Calculated properties

Compound & Space group & System & Functional & Remark & Result & observed \\
\hline
monoclinic MnAl$_{6}$C$_{5}$ (1 0 0) & P2/c, no. 13 & - & DFT (r2SCAN) & - & surface energy γ 1.01 J/m^2 & - \\
rhombohedral MgNi$_{4}$O$_{8}$ & R-3m, no. 166 & - & r2SCAN+U & - & crystallographic density D$_{x}$ 4.76 g/cc; E$_{hull}$ (compound itself excluded from the hull) 55 meV/atom & - \\
monoclinic Ag$_{2}$HgSiTe$_{4}$ & Pc, no. 7 & - & DFT (r2SCAN) & - & crystallographic density D$_{x}$ 6.28 g/cc; E$_{hull}$ (compound itself excluded from the hull) -9 meV/atom; cohesive energy E$_{c}$ 2.64 eV/atom & - \\
tetragonal Sc$_{4}$O$_{5}$F$_{2}$ & I4cm, no. 108 & - & DFT (r2SCAN) & - & formation energy per atom -3.92 eV/atom & - \\
Sc3HfTc2Al2 & Pn-3m, no. 224 & - & DFT (r2SCAN) & - & rigidity modulus 52 GPa; modulus of elasticity in tension 138 GPa & - \\
triclinic PbThMo$_{10}$Re$_{2}$Se$_{6}$S$_{10}$ & P-1, no. 2 & - & DFT (r2SCAN) & - & r2SCAN-BTE κ$_{l}$ ∥ a at 300 K 1.04 W m-1 K-1; lattice thermal conductivity along the b axis at 300 K (BTE, r2SCAN) 1.17 W m-1 K-1; phonon thermal conductivity along the c axis at 300 K from r2SCAN Boltzmann transport calculations 0.85 W m-1 K-1; cutoff MFP giving half of the total lattice thermal conductivity at 300 K by the BTE with the r2SCAN meta-GGA 11.4 nm; lattice contribution to the thermal conductivity at 300 K (directional average, single isotope per element, r2SCAN + BTE) 1.04 W m-1 K-1; relative weight of four-phonon processes in the scattering of heat-conducting phonons at 300 K (r2SCAN Boltzmann transport) 9.8 % & - \\
monoclinic lead zirconate & P2$_{1}$/c, no. 14 & - & hybrid DFT (HSE06) & - & V/N 16.4 Å³ per atom & PbZrO3 (Pbam): volume 14.27 Å³/atom (100 K, diffraction) \\
CrO(OH) & Pmn21 & - & r2SCAN+U & - & net magnetization 0.00 μB/atom & - \\
rhombohedral BaSrSiO$_{3}$(CN$_{2}$) & R3c, no. 161 & - & PBE0 & - & static dielectric constant 8.0 & - \\
triclinic TlPbBi$_{2}$NiNb$_{3}$O$_{13}$ & P1, no. 1 & - & hybrid DFT (HSE06) & - & theoretical E$_{g}$ (direct) 2.06 eV & - \\
monoclinic ZrPo$_{3}$ & P2$_{1}$/m, no. 11 & - & r2SCAN+rVV10 & - & V/N 32.3 Å³ per atom & - \\
trigonal Cu$_{2}$AuVSe$_{4}$ (10-10) & P3$_{1}$, no. 144 & - & DFT (r2SCAN) & may be polar & surface energy γ 0.51 J/m^2 & - \\
trigonal ZnGaAl & P3m1, no. 156 & - & linear response in r2SCAN & - & EPC constant λ 0.76 & - \\
MoBO3 & Cmcm, no. 63 & - & r2SCAN+U & - & V/N 10.6 Å³ per atom & - \\
monoclinic Ca$_{2}$Hf$_{5}$O$_{12}$ & C2, no. 5 & - & hybrid DFT (HSE06) & - & theoretical energy gap 5.05 eV & - \\
K2ZnV2O7 & C2/c & - & r2SCAN+U & - & formation energy per atom -2.32 eV/atom & - \\
trigonal GeSbTe & P-3m1, no. 164 & - & r2SCAN+rVV10 & - & K$_{0}$ 24 GPa & - \\
Ag2MgSiSe4 & I-42m & - & hybrid DFT (HSE06) & - & theoretical energy gap 1.83 eV & - \\
hexagonal yttrium orthoaluminate & P6$_{3}$cm, no. 185 & temperature: 300, grain: 20 & Boltzmann equation in PET-MAD, on a structure that the potential relaxed and DFT didn't & - & average κ$_{L}$ at 300 K (MLIP, BTE) 8.63 W m-1 K-1; lattice thermal conductivity along the most conductive direction at 300 K from the Boltzmann transport equation with a machine-learned potential 11.38 W m-1 K-1; phonon thermal conductivity κ$_{ph}$ in the direction where it is lowest, from the Boltzmann equation with an ML potential at 300 K 7.25 W m-1 K-1; ratio of largest to smallest principal lattice thermal conductivity at 300 K from the phonon Boltzmann equation with a machine-learnt potential 1.57; κ$_{L}$,avg (300 K, isotopically pure, BTE, MLIP) 8.70 W m-1 K-1; mean frequency-normalised phonon linewidth at 300 K from MLIP-based Boltzmann transport 2.45 % & YAlO3 (orthorhombic, Pnma): thermal conductivity 11 W/(m K) (single crystal, 300 K, undoped) \\
Na4C4As & R-3m & - & DFT (r2SCAN) & - & formation energy per atom -0.19 eV/atom & - \\
MgCoB4 & Cmmm & - & DFT (LDA) & - & crystallographic density D$_{x}$ 4.32 g/cc; E$_{hull}$ (compound itself excluded from the hull) 18 meV/atom; DOS(E$_{F}$) 0.15 per eV per atom & - \\
rhodonite (manganese metasilicate) & - & - & r2SCAN+U & - & K$_{0}$ 102 GPa & MnSiO3 (clinopyroxene P21/c): bulk modulus 102 GPa \\
CuAu2O4 & I41/a & temperature: 300 & Boltzmann equation in the hybrid HSE06 & without scattering by spins & orientationally averaged κ$_{ph}$ at T = 300 K from the BTE with HSE06 force constants 42.97 W m-1 K-1; lowest principal lattice thermal conductivity κ$_{lat}$ at T = 300 K with the HSE06 hybrid functional 9.87 W m-1 K-1; κ$_{lat}$ anisotropy (most conductive over least conductive direction) at T = 300 K in HSE06 11.1 & - \\
InS & R-3m & - & hybrid DFT (HSE06) & - & theoretical E$_{g}$ (direct) 1.38 eV & InS (orthorhombic, Pnnm): smallest direct gap 2.58 eV (single crystal, 10 K, optical absorption) \\